Computed values

Task: estimate the DFT (PBEsol) result for a HfAsP(100) slab (P4/nmm) (film thickness 7.2 Å).
Answer: surface energy σ 1.63 J m⁻²

Q: What does PET-OMAD-S (machine-learned potential) give for lanthanum replacing scandium (La_Sc) in lutetium scandium oxide LuScO3 (P6_3/mmc) (1-in-6 replacement)?
A: The energy of substitution is 3.13 eV.

Q: What does rVV10 give for a neutral gallium-on-selenium antisite (Ga_Se) (site 6 of 6) in In7GaTe2Se6 (P3m1) (supercell size: 48 atoms) (remark: doubtful: the moment doesn't fit the electron count, so bands are partly filled on this k-mesh)?
A: The theoretical HOMO-LUMO energy gap ΔE_HL is 0.000 eV.

Task: estimate the PET-MAD-S 1.6 (machine-learned potential) result for LiGe2As3 (Imm2).
Answer: V/N 23.1 Å³/atom

Q: What does PET-OMAD-S (machine-learned potential) give for the silver niobium selenide AgNbSe3 (Cmcm) (remark: without LO-TO splitting)?
A: The highest optical phonon frequency at Γ is 261 cm⁻¹.

Q: What does r2SCAN+D3(BJ) give for Hf2PtSe4TeS (Cm) (remark: doubtful)?
A: The electron effective mass is 0.98 m_0.

Task: estimate the DFT (PBEsol) result for LaB7C (P-6m2).
Answer: V/N 14.4 Å³/atom

Q: What does DFT (PBEsol) give for a neutral hafnium-on-zinc antisite (Hf_Zn) (site 1 of 3) in Hf-Pd-Zn compound HfPd6Zn5 (Cmmm) (36-atom cell, μ_i = μ_i(pure element))?
A: The formation enthalpy is 0.27 eV.

Task: estimate the DFT (PBEsol) result for a (100) film of WAgCu (about 11 Å thick, with Ru for the outermost Ag).
Answer: nearest-neighbor distance averaged over all atoms 2.542 Å, vertical height h between the lowest and highest atoms 10.19 Å and distance from a substituted site to the nearest host atom in the film 2.491 Å

Q: What does optB88-vdW give for palladium replacing platinum (Pd_Pt) (site 1 of 4) in Mg-Zr-Pt compound Mg2ZrPt9 (P4/mmm) (1-in-18 replacement) (remark: doubtful: it includes the strain energy of another functional's geometry)?
A: The energy of substitution is 0.23 eV.

Q: What does hybrid DFT (HSE06) give for the (110) facet of Sc-Ni compound ScNi (Pm-3m) (film thickness 13.3 Å)?
A: The workfunction is 3.54 eV.

Q: What does hybrid DFT (HSE06) give for the tantalum vanadium carbide Ta7VC8 (P-1)?
A: The DOS within ~0.4 eV of E_F is 0.285 states/eV per atom.

Q: What does hybrid DFT (HSE06) give for the barium tin oxide BaSnO3 (C2/c)?
A: The theoretical min. direct gap is 4.166 eV.
Experimentally, BaSnO3 (cubic perovskite, Pm-3m) has a smallest direct gap of 3.57 eV (single crystal, 300 K, STEM-EELS).

Task: estimate the DFT (r2SCAN) result for the (100) surface of Y2ScGe2 (P4/mbm) (3.6 Å film).
Answer: nearest-neighbor distance averaged over all atoms 2.764 Å, distance between the top and bottom atomic planes of the slab 2.383 Å and min. internuclear distance 2.587 Å

Q: What does PET-OMat-S (machine-learned potential) give for a neutral Al-on-Y antisite in Y2NiAl8 (P4/mmm) (33-atom cell, from the pure elements)?
A: The formation enthalpy is 2.61 eV.

Task: estimate the hybrid DFT (HSE06) result for nitrogen replacing carbon (N_C) in CsC2O2 (C2/m) (1-in-16 replacement).
Answer: theoretical widest DOS gap near the Fermi level E_F 2.175 eV, theoretical HOMO-LUMO energy gap ΔE_HL 2.175 eV, net spin magnetic moment per cell 1 Bohr magnetons and largest atomic spin magnetic moment 0.203 Bohr magnetons

Task: estimate the DFT (r2SCAN) result for Mg2Y3In (P-3m1).
Answer: lattice parameter a 5.346 Å and unit-cell parameter c 6.557 Å

Q: What does PET-OMat-S (machine-learned potential) give for MnNi3Ga2 (P-3m1)?
A: The arithmetic mean of the Voigt and Reuss shear moduli is 36.59 GPa, the isotropic Young's modulus in the Voigt–Reuss–Hill (VRH) scheme is 101.5 GPa, the elastic stiffness constant C11 is 248.8 GPa, the elastic stiffness constant C12 is 116.8 GPa, the elastic stiffness constant C13 is 86.46 GPa and the elastic stiffness constant C33 is 269.6 GPa.

Q: What does DFT (r2SCAN) give for the yttrium silver lead sulfide YAgPb2S4 (P2/m)?
A: The bulk modulus B is 66 GPa.

Task: estimate the DFT (PBEsol) result for zinc replacing gold (Zn_Au) (site 1 of 3) in Mg-Y-Au compound Mg4YAu5 (P4/mmm) (1-in-20 replacement).
Answer: energy of substitution 0.92 eV

Q: What does PBEsol+SOC give for the (100) surface of Rb2CrCl4 (I4/mmm) (5.0 Å film)?
A: The IP is 3.95 eV.

Task: estimate the DFT (PBEsol) result for Be2Si2PAs3 (C2).
Answer: bulk modulus B 86 GPa

Q: What does DFT (r2SCAN) give for Co2GaSn3 (Fmm2)?
A: The average distance from Ga to its 15 nearest neighbors is 3.078 Å.

Q: What does DFT (r2SCAN) give for scandium replacing cobalt (Sc_Co) in inverse Heusler Fe2CoGe (1-in-8 replacement)?
A: The DOS within ~0.4 eV of E_F is 0.609 states/eV per atom, the spin polarization around the Fermi energy is -38.47 %, the net spin magnetic moment per cell is 46.38 Bohr magnetons and the largest atomic spin magnetic moment is 2.912 Bohr magnetons.